DFT results

We ran r²SCAN+SOC on Pd2AuAgSn in P3m1 (remark: doubtful: it includes the strain energy of another functional's geometry) and found that its E_form is -0.19 eV/atom. Experimentally, unstrained HfNi2Al (Fm-3m) has a band gap of 0 eV (a metal, no gap). When Heusler HfNi2Al (in the HfNi2Ga lattice) is calculated with DFT (LDA), the calculated energy band gap is 0.00 eV. As measured, Hf (P63/mmc) has a volume of 22.35 Å³/atom (diffraction). We ran optB86b-vdW on hcp hafnium and found that its cell volume per atom is 21.9 Å3/atom. We ran DFT-r2SCAN on Sb2AlNAs2 in I-4m2 (on the lattice of In2AlNAs2) and found that its average nearest-neighbour interatomic distance is 2.291 Å and its Sb-site bond length averaged over the 2 nearest neighbours is 2.183 Å.